## HfZr<sub>3</sub>S<sub>8</sub> (space group C222)
r²SCAN results
average volume per atom: 24 A^3/atom

## ferroelectric lithium niobate (space group R3c)
SevenNet-l3i5 (machine-learned potential) results
average volume per atom: 11 A^3/atom
lab value: volume = 10.62 Å³/atom (300 K, diffraction)

## SnSiC2 (space group P-4m2)
SCAN results
average volume per atom: 13 A^3/atom

## alpha-tin selenide
rev-vdW-DF2 results
average volume per atom: 27 A^3/atom
lab value: SnSe (Fm-3m): volume = 27.27 Å³/atom (diffraction)

## Rb<sub>2</sub>O<sub>6</sub>IBr (space group R3m)
SevenNet-l3i5 (machine-learned potential) results
average volume per atom: 20 A^3/atom

## orthorhombic SiP (space group Cmc21)
r2SCAN+D3(BJ) results
average volume per atom: 20 A^3/atom
lab value: volume = 20.64 Å³/atom (293 K, diffraction)

## Ba2SrSi6N2O12 (space group P3)
GGA-PBEsol results
average volume per atom: 13 A^3/atom

## AuSn<sub>2</sub> (space group I4/mmm)
DFT-LDA results
average volume per atom: 22 A^3/atom
lab value: AuSn2 (Pbca): volume = 23.88 Å³/atom (diffraction)

## Y2O3 (space group R-3c)
GGA-PBE results
average volume per atom: 15 A^3/atom
lab value: Y2O3 (Ia-3): volume = 14.87 Å³/atom (diffraction)

## InAlAsSb (space group Pmm2)
GGA-PBE results
average volume per atom: 29 A^3/atom

## Tl3SbS4 (space group I-43m)
AM05 results
average volume per atom: 29 A^3/atom
lab value: Tl3SbS4 (P1): volume = 27.74 Å³/atom (diffraction)

## LuAsS4 (space group I41/amd)
r²SCAN results
average volume per atom: 24 A^3/atom

## HfSn<sub>3</sub>S<sub>8</sub> (space group P-3m1)
r2SCAN+rVV10 results
average volume per atom: 23 A^3/atom

## C (carbon) (space group Fd-3m)
r²SCAN results
average volume per atom: 6 A^3/atom
lab value: volume = 5.67 Å³/atom (313 K, diffraction)

## Sn<sub>3</sub>CdZnSe<sub>5</sub> (space group Cm)
PET-OMat-S (machine-learned potential) results
average volume per atom: 26 A^3/atom

## AgInGe<sub>2</sub>O<sub>6</sub> (space group R-3)
MACE-MPA-0 (machine-learned potential) results
average volume per atom: 14 A^3/atom